Re₂CoZn (space group P4mm); DFT-PBEsol; theoretical E_gap: 0.00 eV
KRbLi2I4 (space group Amm2); DFT (LDA); atomic volume: 35.3 Å3/atom
NiCu₄ (space group I4/m); DFT-PBEsol; atomic volume: 11.1 Å3/atom
HfZr₂In₉ (space group Fmmm); rev-vdW-DF2 (remark: doubtful: it includes the strain energy of another functional's geometry); formation energy: -0.19 eV/atom
V₃PdCu (space group I4mm); DFT-PBEsol; electronic density of states near the Fermi level (within about 0.2 eV): 0.896 states/eV per atom; GH: 59.44 GPa; VRH Young's modulus: 162.3 GPa; second-order elastic constant C11: 250.8 GPa; second-order elastic constant C12: 182.4 GPa; second-order elastic constant C13: 166.7 GPa
2H-SiC (space group P63mc), +2.4% uniaxial strain along [1-100]; rSCAN; atomic volume: 10.5 Å3/atom; vs expt.: unstrained SiC (P63mc): volume = 10.34 Å³/atom (diffraction)
Sr₃CaPb₂Sn₂O₁₂ (space group P1); DFT-r2SCAN; average ε∞: 4.769; mean long-wavelength refractive index: 2.184
BaCu₂GeS₄ (space group P3₁21); DFT-PBEsol; atomic volume: 21.0 Å3/atom; vs expt.: BaCu2GeS4 (P31): volume = 21.65 Å³/atom (diffraction)
K₂LaBiS₄ (space group P2/m); DFT-r2SCAN; formation energy: -1.59 eV/atom
Nb2Ta2CN3 (space group P3m1); optPBE-vdW; electronic density of states near the Fermi level (within about 0.2 eV): 0.532 states/eV per atom
Ca₄ZnAl (space group P4/mmm); SCAN+rVV10; formation energy: -0.17 eV/atom
SrFeRhP₂ (space group I4̄m2); LAK; electronic density of states near the Fermi level (within about 0.2 eV): 0.343 states/eV per atom
Zr3Hf2TiGe2Si (space group Amm2); DFT-PBEsol; incompressibility: 139 GPa
Sr₄PoS₃ (space group Pm3̄m); optB88-vdW; longitudinal acoustic velocity (polycrystalline average): 4.340 km s⁻¹; aggregate shear-wave velocity VS: 2.576 km s⁻¹; Debye temperature derived from elastic moduli: 270.6 K
AgInCl₄ (space group I4̄); DFT-r2SCAN; static dielectric constant ε0: 5.7
CaCu₂GeS₄ (space group I222); PET-OMat-S (machine-learned potential); GH: 16.44 GPa; VRH Young's modulus: 44.86 GPa; Hill-averaged Poisson ratio: 0.364; longitudinal acoustic velocity (polycrystalline average): 4.579 km s⁻¹; aggregate shear-wave velocity VS: 2.115 km s⁻¹; Debye temperature derived from elastic moduli: 258.0 K